Calculated properties

Ta2TiSi3C6 (#156), +2.4% shear, axes [0001] and [11-20] by MACE-MPA-0 (machine-learned potential) (remark: without LO-TO splitting) → highest-frequency Γ mode without LO–TO splitting 692 cm-1
AsSeBr (#11) by MACE-MPA-0+D3(BJ) (machine-learned potential) → cell volume per atom 27.4 A^3/atom
SrCaYAgSe4 (#10) by r²SCAN+D3(BJ)-ATM → effective mass of electrons 0.45 m₀
PbCd2SeTe2 (#8) by HISS → calculated lowest direct bandgap 2.386 eV
PbCd2ZnSe4 (#6) by SevenNet-0 (machine-learned potential) (remark: without LO-TO splitting) → highest-frequency Γ mode without LO–TO splitting 176 cm-1
Pt6AuBi (Fm-3m) by r2SCAN meta-GGA → ρ 19.67 g cm⁻³, avg. NN distance rNN 2.865 Å, lattice parameter along the a axis 8.104 Å, mean distance d_avg of the 12 nearest atoms from the Bi site 2.865 Å
2H-copper(I) aluminate, ε_biax = -3.6% in the (11-20) plane by r²SCAN+D3(BJ)-ATM → total (electronic + ionic) dielectric constant 8.9; vs lab value: unstrained CuAlO2 (R-3m): static permittivity 9.3 (single crystal, in the basal plane, infrared reflectance and fringe fit)
Ba3Zn3SbAs2H3 (#146) by PET-OMAD-S (machine-learned potential) (remark: without LO-TO splitting) → highest-frequency Γ mode without LO–TO splitting 1158 cm-1
TaPt5 (#12), ε_biax = -1.5% in the (001) plane by DFT (PBEsol) → electronic density of states near the Fermi level (within about 0.2 eV) 0.638 states/eV per atom, strain energy per atom 8.108 meV atom⁻¹, average in-plane stress (σxx + σyy)/2 (tensile > 0) -5.862 GPa
N (elemental nitrogen) (#63) by HSE06+D3 (remark: doubtful: two programs disagree under rev-vdW-DF2) → lattice parameter along the a axis 4.684 Å
Li2CuAsS4 (I-42m) by WC → calculated band gap Eg 1.03 eV
RbAsCl3F (#1) by r²SCAN0 → calculated band gap Eg 5.62 eV